{"formula": "Ni2B", "sg": "I4/mcm", "xc": "DFT-LDA", "DOS within ~0.4 eV of EF [states/eV per atom]": 0.585}
{"formula": "Ti3W3Al2C4", "sg": "P-3m1", "xc": "DFT-LDA", "DOS within ~0.4 eV of EF [states/eV per atom]": 0.418}
{"formula": "Al2Cu", "sg": "P-3m1", "case": "neutral Cu vacancy, 27-atom cell", "xc": "DFT (PBE)", "DOS within ~0.4 eV of EF [states/eV per atom]": 0.290}
{"formula": "Li2AuP", "sg": "P63/mmc", "case": "Cd replacing Li, 1/16 substitution", "xc": "WC", "DOS within ~0.4 eV of EF [states/eV per atom]": 0.127}
{"formula": "TiPdNi2Si4", "sg": "Pm", "case": "Al replacing Si (site 3 of 4), 25% Al-doped", "xc": "DFT (PBEsol)", "DOS within ~0.4 eV of EF [states/eV per atom]": 0.605}
{"formula": "CeMn2Ge2", "sg": "I4/mmm", "case": "neutral Ce vacancy, 25-atom cell", "xc": "DFT (PBEsol)", "remark": "doubtful", "DOS within ~0.4 eV of EF [states/eV per atom]": 1.434, "degree of spin polarisation around EF [%]": -35.61, "net spin magnetic moment per cell [μ_B]": 17.57}
{"formula": "Be4CuCd", "sg": "F-43m", "case": "neutral Cu-on-Be antisite, 24-atom simulation cell", "xc": "DFT (PBE)", "DOS within ~0.4 eV of EF [states/eV per atom]": 0.138}
{"formula": "Ta2NbN3", "sg": "P-6", "case": "neutral Ta vacancy (6-fold site), 36-atom simulation cell", "xc": "DFT-LDA", "DOS within ~0.4 eV of EF [states/eV per atom]": 0.202}
{"formula": "Zr2InC MAX phase", "xc": "DFT (PBEsol)", "DOS within ~0.4 eV of EF [states/eV per atom]": 0.338}
{"formula": "PtPdGeSi", "sg": "Pmc21", "xc": "r2SCAN+SOC", "DOS within ~0.4 eV of EF [states/eV per atom]": 0.269}
{"formula": "TaMoS3Te", "sg": "P3m1", "case": "Bi replacing Ta, 1/4 substitution", "xc": "DFT (PBEsol)", "DOS within ~0.4 eV of EF [states/eV per atom]": 0.233}
{"formula": "CoNiSi4", "sg": "C2/m", "case": "neutral Co-on-Si antisite (next to 3 Co, 1 Ni and 6 Si), 36-atom simulation cell", "xc": "DFT (PBE)", "DOS within ~0.4 eV of EF [states/eV per atom]": 0.312, "degree of spin polarisation around EF [%]": -7.90}
{"formula": "TiCoNiSi6", "sg": "P3m1", "case": "Cu substituting for Si (next to 3 Co, 6 Si and 1 Ti), 1 in 24", "xc": "DFT (PBE)", "DOS within ~0.4 eV of EF [states/eV per atom]": 0.349}
{"formula": "HfSn2", "sg": "P6222", "case": "Ti replacing Hf, 16.7% Ti-doped", "xc": "r2SCAN meta-GGA", "DOS within ~0.4 eV of EF [states/eV per atom]": 0.409}
{"formula": "SiSn", "sg": "R3m", "case": "As replacing Sn (next to 4 Sn), 1/16 substitution", "xc": "DFT (PBEsol)", "DOS within ~0.4 eV of EF [states/eV per atom]": 0.170}
{"formula": "NbMoN2", "sg": "Pmm2", "xc": "r2SCAN meta-GGA", "DOS within ~0.4 eV of EF [states/eV per atom]": 0.377}
{"formula": "Pt3NiSiGe3", "sg": "Pm", "xc": "WC", "DOS within ~0.4 eV of EF [states/eV per atom]": 0.295}
{"formula": "Si2CGe", "sg": "P3m1", "case": "under +2% of biaxial strain in the (0001) plane (on the ordered crystal's own axes)", "xc": "rVV10", "DOS within ~0.4 eV of EF [states/eV per atom]": 0.123}
{"formula": "Ni3O4", "sg": "I41/amd", "xc": "DFT-LDA", "remark": "doubtful", "DOS within ~0.4 eV of EF [states/eV per atom]": 0.572, "degree of spin polarisation around EF [%]": -39.61, "maximum atom-resolved spin moment [μ_B]": 0.754}
{"formula": "manganese aluminum boride MAB phase", "xc": "DFT (PBE)", "DOS within ~0.4 eV of EF [states/eV per atom]": 0.576, "degree of spin polarisation around EF [%]": 21.31, "maximum atom-resolved spin moment [μ_B]": 0.405, "expt.": "ordered moment = 0.71 μB (for Mn, 1.6 K, neutron powder diffraction)"}
{"formula": "W4Ge3Si5", "sg": "Amm2", "case": "neutral Si vacancy (next to 1 Ge, 4 Si and 5 W), 24-atom cell", "xc": "r2SCAN meta-GGA", "DOS within ~0.4 eV of EF [states/eV per atom]": 0.315}
{"formula": "WMoP3As", "sg": "Cm", "case": "Se replacing As, 16.7% Se-doped", "xc": "DFT (PBE)", "DOS within ~0.4 eV of EF [states/eV per atom]": 0.383}
{"formula": "VW2N3", "sg": "Amm2", "case": "neutral W vacancy (site 1 of 2), 30-atom simulation cell", "xc": "vdW-DF-cx", "DOS within ~0.4 eV of EF [states/eV per atom]": 0.326}
{"formula": "Hf4Zr4C3N5", "sg": "P1", "case": "neutral C vacancy (next to 3 Hf and 3 Zr), 32-atom simulation cell", "xc": "r2SCAN+D3(BJ)", "DOS within ~0.4 eV of EF [states/eV per atom]": 0.256}
{"formula": "C49 TiSi2", "sg": "Cmcm", "case": "neutral Si vacancy (8-fold site), 30-atom cell", "xc": "DFT (PBEsol)", "DOS within ~0.4 eV of EF [states/eV per atom]": 0.330}
{"formula": "L12 YAl3", "sg": "Pm-3m", "case": "Ca substituting for Y, 25% Ca", "xc": "revTPSS", "DOS within ~0.4 eV of EF [states/eV per atom]": 0.319}
{"formula": "Si3GeSn2", "sg": "P3m1", "xc": "r2SCAN meta-GGA", "remark": "doubtful", "DOS within ~0.4 eV of EF [states/eV per atom]": 0.195}
{"formula": "zirconium nitride", "sg": "I4/mmm", "case": "neutral N vacancy, biaxial ε∥ = -3% on (001), 32 atoms/cell", "xc": "DFT (PBE)", "DOS within ~0.4 eV of EF [states/eV per atom]": 0.340}
{"formula": "VMoSTe3", "sg": "P3m1", "xc": "DFT-LDA", "DOS within ~0.4 eV of EF [states/eV per atom]": 0.452, "degree of spin polarisation around EF [%]": -13.65, "maximum atom-resolved spin moment [μ_B]": 0.748}
{"formula": "HfZr2N3", "sg": "P-3m1", "case": "F substituting for N (next to 3 Hf and 3 Zr), 1 in 12", "xc": "DFT (PBEsol)", "DOS within ~0.4 eV of EF [states/eV per atom]": 0.337}
{"formula": "InAl3N3As", "sg": "P3m1", "case": "+3% biaxial strain in the (0001) plane, indexed on the ordered cell", "xc": "DFT (PBEsol)", "DOS within ~0.4 eV of EF [states/eV per atom]": 0.095}
{"formula": "Li21Al2Ga12", "sg": "R-3", "case": "far pair", "xc": "DFT (PBEsol)", "DOS within ~0.4 eV of EF [states/eV per atom]": 0.181, "pair binding energy (negative = bound) [eV]": 0.004}